Calculated properties

Task: estimate the HSE06 result for Ga substituting for Ge in Sc2GeSe4 (space group Fd-3m) (remark: further charges may be stable).
Answer: transition level above valence band (+1/-1) 0.80 eV and transition level below conduction band (+1/-1) 0.45 eV

Q: What does r2SCAN+rVV10 give for Sr(001) on Mo2C(101) (ζ-Fe2N structure)?
A: The work of separation is 1.85 J/m², the work of adhesion (at most twice the metal's surface energy) is 0.84 J/m² and the contact angle is 0 degrees.

Task: estimate the r2SCAN+rVV10 result for NbSe2S (space group P21/m).
Answer: daylight through a 10 nm film 47 %

Task: estimate the r2SCAN+SOC result for YCuOS (space group P4/nmm).
Answer: undoped conductivity over relaxation time (a, 900 K) 5.6e-05 ×10¹⁸ per Ω m s and undoped conductivity over relaxation time (c, 900 K) 2e-05 ×10¹⁸ per Ω m s

Q: What does r2SCAN+rVV10 give for InSnTe (space group R-3m)?
A: The rms displacement along one axis at 298 K (Sn) is 0.146 Å and the rms displacement along one axis at 298 K (Te) is 0.134 Å.

Q: What does r2SCAN+SOC give for CrMn3 (space group P4/mmm)?
A: The orbital moments (spins along c, Cr) is -0.016 μB and the orbital moments (spins along a, Cr) is -0.017 μB.

Task: estimate the r2SCAN+SOC result for FeRh6Cu (space group P4/mmm).
Answer: magnetic anisotropy constant -0.20 MJ/m³ and magnetic anisotropy energy -0.13 meV per magnetic atom

Task: estimate the r2SCAN+SOC result for MnVO4 (space group C2/m).
Answer: orbital moments (spins along b, Mn) -0.003 μB

Task: estimate the HSE06+SOC result for holes in 51R-SiC (space group R3m).
Answer: Seebeck coefficient at 900 K (doping 1e+18 per cm³) 737 μV/K, Seebeck coefficient at 900 K (doping 1e+19 per cm³) 539 μV/K, Seebeck coefficient at 900 K (doping 1e+20 per cm³) 342 μV/K and Seebeck coefficient at 900 K (doping 1e+21 per cm³) 156 μV/K

Task: estimate the r2SCAN+rVV10 shifted to the HSE06 gap result for K2Dy2PaS6 (space group C2/m) (remark: 4f levels left out).
Answer: onset of direct absorption at 10 per μm 4.70 eV

Q: What does r2SCAN give for Cr2RhIr5 (space group Amm2)?
A: The field gradient Vzz (Rh) is -1.55 ×10²¹ V/m².

Task: estimate the r2SCAN+rVV10 with HSE06 band edges result for an I-on-O antisite defect in antiperovskite K3OI (defect formation energy minimized over growth conditions) (remark: further charges may be stable).
Answer: formation energy with Fermi level at valence band top (charge +1) 0.24 eV and formation energy with Fermi level at valence band top (charge 0) 2.53 eV

Task: estimate the AM05 result for rhombohedral GeTe.
Answer: elastic constant C33 48.4 GPa, elastic constant C44 37.5 GPa and elastic constant C66 42.5 GPa

Task: estimate the G₀W₀@PBE result for gamma-Ag2WO4 (space group Fd-3m) (on the r2SCAN structure).
Answer: calculated band gap 3.6 eV
As measured, Ag2WO4 (Fd-3m) has a band gap of 3.21 eV (powder, diffuse reflectance).

Q: What does r2SCAN+SOC give for Fe4Pd5Pt4 (space group I4/m)?
A: The magnetic anisotropy constant is 1.21 MJ/m³, the magnetic anisotropy energy is 0.35 meV per magnetic atom, the magnetic anisotropy field is 2.9 T, the magnetic hardness parameter is 1.17 and the bound on the energy product is 223 kJ/m³.

Q: What does r2SCAN+SOC give for Fe5Cu (space group Cmmm)?
A: The magnetic anisotropy constant is 0.17 MJ/m³, the magnetic anisotropy energy is 0.015 meV per magnetic atom, the magnetic anisotropy field is 0.19 T, the magnetic hardness parameter is 0.21 and the bound on the energy product is 309 kJ/m³.

Q: What does r2SCAN give for double perovskite NaNd2IrO6?
A: The field gradient Vzz (Ir) is 28.0 ×10²¹ V/m² and the field gradient's asymmetry (Ir) is 0.14.

Task: estimate the r2SCAN+rVV10 result for AgAu2F12 (space group P-1).
Answer: field gradient Vzz (Au) -9.75 ×10²¹ V/m², field gradient's asymmetry (Au) 0.48, quadrupole coupling size (Au) 129 MHz and highest NQR line (Au) 66.9 MHz

Task: estimate the r2SCAN+rVV10 with HSE06 band edges result for Bi2O2Se(103) [I4/mmm] on top of GaAs(110) [F-43m].
Answer: conduction offset (film less substrate) -1.34 eV

Q: What does r2SCAN+rVV10 shifted to the HSE06 gap give for Pr6RuBr10 (space group P-1) (remark: 4f levels left out)?
A: The onset of direct absorption at 10 per μm is 1.93 eV.

Task: estimate the r2SCAN result for Sr4Au3Zn (space group Pmm2).
Answer: width of hyperbolic range 0.00 eV

Q: What does r2SCAN give for Li4GaIrO6 (space group C2)?
A: The quadrupole coupling size (Ir) is 372 MHz and the highest NQR line (Ir) is 186 MHz.

Task: estimate the r2SCAN result for a neutral Sc vacancy in Mg2Mn3ScS8 (space group C2/m) (Sc-rich) (remark: ends as Mg on Sc's site, 4.4 Å from a vacancy of Mg).
Answer: defect formation energy 6.3 eV

Task: estimate the r2SCAN+SOC result for CrNi6Rh (space group P-6m2).
Answer: orbital moments (spins along c, Cr) -0.002 μB, orbital moments (spins along c, Rh) 0.069 μB, orbital moments (spins along a, Cr) -0.003 μB and orbital moments (spins along a, Rh) 0.073 μB